| Compound | Symmetry | Case | Method | Remark | Highest zone-center phonon frequency [cm-1] | expt. |
|---|---|---|---|---|---|---|
| PbRuTeO6 | P312 | biaxially strained by +2% in the (0001) plane, cell otherwise fixed | DFT-r2SCAN | without LO-TO splitting | 638 | - |
| Nb5W | C2/m | - | DFT-PBEsol | without LO-TO splitting | 220 | - |
| ZrSc7As4 | I-42m | - | PET-OMat-S (machine-learned potential) | without LO-TO splitting | 301 | - |
| ordered Hg0.25Cd0.75Se0.5Te0.5 | Amm2 | - | PET-MAD-S 1.6 (machine-learned potential) | without LO-TO splitting | 164 | - |
| ordered Sn0.5Ge0.5As | I-42d | - | DFT-r2SCAN | doubtful: it relaxed to a cell whose proportions differ from the given one's by over 8%; without LO-TO splitting | 251 | - |
| BiAuOSe | Cmme | on the lattice of YAuOSe | DFT-PBEsol | without LO-TO splitting | 419 | - |
| ordered Mg0.25Hg0.5Zn0.25S | P3m1 | - | PET-OMAD-S (machine-learned potential) | without LO-TO splitting | 360 | - |
| In5GaAs2Sb4 | C2 | biaxially strained by +4.5% in the (001) plane, cell otherwise fixed | DFT-PBEsol | without LO-TO splitting | 187 | - |
| K3MgCdBiO6 | C2 | at the lattice parameters of K3MgCoBiO6 | PET-OMat-S (machine-learned potential) | without LO-TO splitting | 529 | - |
| YRuO3 | Pnma | - | MACE-MPA-0 (machine-learned potential) | without LO-TO splitting | 512 | - |
| AlSb | P63/mmc | biaxially strained by -1% in the (0001) plane | MACE-MPA-0 (machine-learned potential) | without LO-TO splitting | 222 | unstrained AlSb (F-43m): highest zone-centre phonon 319 cm⁻¹ (infrared reststrahlen reflectivity) |
| L12 TiPd3 | - | biaxially strained by -2% in the (001) plane | DFT-PBEsol | without LO-TO splitting | 236 | - |
| ZrPt2 | Immm | - | HSEsol | without LO-TO splitting | 171 | - |
| ordered Hg0.2Cd0.8Se0.2Te0.8 | R3m | biaxially strained by +1.5% in the (0001) plane | DFT-r2SCAN | without LO-TO splitting | 179 | - |
| Cs2Na3LiF6 | C2 | - | DFT-PBEsol | without LO-TO splitting | 386 | - |
| Sc2InAlN4 | C2/m | -0.8% uniaxial strain along [100] | DFT-r2SCAN | without LO-TO splitting | 671 | - |